First-principles data

Crystal & Space group & System & experiment & Functional & Result \\
\hline
Pt₃PdGeSi₃ & No. 6 & ε_[010] = +1%, uniaxial & - & PET-OMat-S (machine-learned potential) & volume 15.7 Å³/atom \\
AlBN₂ & No. 8 & +1.6% (100) biaxial strain & - & HSE06@PBE & theoretical band gap 4.03 eV \\
MgCdSSe & No. 160 & ε_[0001] = -2.4%, uniaxial & - & PET-OMat-S (machine-learned potential) & volume 26.2 Å³/atom \\
Al₃P₂As & No. 156 & - & - & DFT-PBEsol & energy of formation -0.52 eV/atom \\
cadmium gallium tin oxide (CdGa₂SnO₆) & No. 187 & - & - & MACE-MPA-0 (machine-learned potential) & lowest optical phonon at the zone centre (negative if imaginary) -204.0 cm⁻¹ \\
MgCdZn₂Si₂O₈ & No. 5 & -1% (010) biaxial strain & - & DFT-PBEsol & mean electron mass 0.34 m_e \\
silver nickel hafnium fluoride (AgNiHf₂F₁₁) & No. 12 & - & - & DFT-r2SCAN & net moment 0.13 μB/atom \\
tetragonal InTe & I4/mcm & at 8 GPa & InTe (I4/mcm) at ambient pressure: band gap = 0.22 eV (polycrystal, optical absorption) & DFT-HSE06 & theoretical band gap 0.00 eV \\
potassium copper antimonide (K₂CuSb) & No. 63 & - & - & WC & mean electron mass 0.42 m_e \\
indium chromium oxide (InCrO₃) & No. 33 & - & - & DFT (LDA) & net moment 0.60 μB/atom \\
europium copper cobalt arsenide (Eu₂Cu₉Co₃As₇) & No. 174 & - & - & PBE+U & net moment 0.69 μB/atom \\
magnesium oxide (MgO) & - & - & - & DFT-PBEsol & mean electron mass 0.34 m_e \\
ZrSnTe & P4/nmm & - & - & DFT-r2SCAN & volume 24.6 Å³/atom \\
strontium indium phosphide (SrIn₂P₂) & No. 194 & - & - & GW (G0W0@PBE) & theoretical smallest direct gap 0.870 eV \\
C15 ZrV₂ & No. 227 & - & volume = 17.09 Å³/atom (diffraction) & DFT (LDA) & volume 15.5 Å³/atom \\
cubic WO₃ & - & - & - & MACE-MPA-0 (machine-learned potential) & lowest optical phonon at the zone centre (negative if imaginary) -100.2 cm⁻¹ \\
cobalt rhodium oxide (CoRhO₃) & No. 63 & - & - & PBE+U & volume 11.0 Å³/atom \\
HfZrO4 & P-4m2 & - & - & DFT-PBE & lowest optical phonon at the zone centre (negative if imaginary) 69.82 cm⁻¹ \\
Cs₄PCl & No. 187 & - & - & DFT-PBEsol & lattice constant a 5.894 Å; lattice constant c 7.745 Å; density 4.262 g/cm³; mean distance to the nearest neighbour 3.476 Å \\
HfZrGe₂O₈ & No. 3 & +1% (100) biaxial strain, out-of-plane dimension fixed & - & DFT-PBE & theoretical band gap 2.80 eV \\
zirconium titanium tantalum nitride (ZrTi₃TaN₅) & No. 107 & - & - & AM05 & theoretical band gap 0.00 eV \\
Zr₄ZnGeC₂ & No. 187 & ε_[112̄0] = +1.2%, uniaxial & - & DFT-PBE & density of states within about 0.2 eV of the Fermi level 0.563 states/eV per atom; energy relative to the unstrained cell 1.132 meV/atom; uniaxial stress, positive in tension 2.105 GPa \\
RbK5I6 & C2/m & - & - & DFT-PBEsol & lowest optical phonon at the zone centre (negative if imaginary) 38.93 cm⁻¹ \\
strontium lead titanium oxide (SrPbTi₂O₆) & No. 107 & - & Pb0.5Sr0.5TiO3 (alloy): optical gap = 3.55 eV (film) & optB88-vdW & theoretical band gap 2.07 eV \\